Simulation summary

Task: estimate the PBE result for Li3FeN2 (space group No. 72) (shear strain of +3.6% between the [001] and [100] directions).
Answer: electronic DOS in a window of about ±0.4 eV centered on the Fermi energy 0.355 states/eV per atom, spin polarisation near the Fermi level -40.14 %, maximum atom-resolved spin moment 0.803 μ_B, strain energy per atom 1.916 meV atom⁻¹ and shear stress component 1.929 GPa

Experimentally, unstrained CaMg2Sb2 (P-3m1) has a volume of 28.51 Å³/atom (diffraction).
Task: estimate the MS2 result for CaMg2Sb2 (space group P-3m1) (-0.75% biaxial strain in the (0001) plane).
Answer: cell volume per atom 28.1 A^3/atom

Task: estimate the optB88-vdW result for ZrV2N3 (space group P-3m1).
Answer: cell volume per atom 9.9 A^3/atom

Q: What does LDA give for Sb2RuCoO6 (space group No. 99) (at p = 4 GPa)?
A: The cell volume per atom is 11.1 A^3/atom.

Task: estimate the LDA result for YMoSe3 (space group P3m1) (+3.6% biaxial strain in the (0001) plane, other dimensions held).
Answer: computed band gap Eg 0.00 eV

Q: What does PBE give for K2MgSnF6 (space group No. 12) (remark: doubtful)?
A: The hole effective mass (harmonic mean over directions) is 3.287 m_0.

Task: estimate the MACE-MPA-0 (machine-learned potential) result for CuAgBrI (space group No. 160).
Answer: Hill-averaged shear modulus GH 8.12 GPa, Young's modulus (Voigt–Reuss–Hill average) 22.56 GPa, single-crystal elastic constant C11 45.88 GPa, single-crystal elastic constant C12 24.86 GPa, single-crystal elastic constant C13 27.82 GPa and single-crystal elastic constant C33 55.56 GPa

Task: estimate the PBE result for Ba4Cu2O3Se3 (space group No. 8) (at the lattice parameters of Ba4Cu2O3S3).
Answer: mean NN distance 2.346 angstrom and d_avg (Se site to first-shell neighbours) 2.407 angstrom

Task: estimate the PBEsol result for MnFePtNi9 (space group No. 38) (biaxially strained by -1.2% in the (001) plane).
Answer: cell parameter a 3.484 angstrom, lattice constant b 4.947 angstrom, c-axis lattice parameter 15.18 angstrom, mass density 10.59 g/cm³, mean NN distance 2.448 angstrom and shortest Pt nearest-neighbour distance 2.473 angstrom

Q: What does PBEsol give for Sn3ZnSeTe3 (space group No. 160)?
A: The computed band gap Eg is 0.30 eV.

Task: estimate the PET-OMat-S (machine-learned potential) result for CaSi2 (space group No. 213).
Answer: softest optical mode frequency at q = 0 (negative if unstable) 70.12 cm^-1

Task: estimate the PBE0@PBE result for NaSbF6 (space group No. 225).
Answer: computed minimum direct energy gap 8.329 eV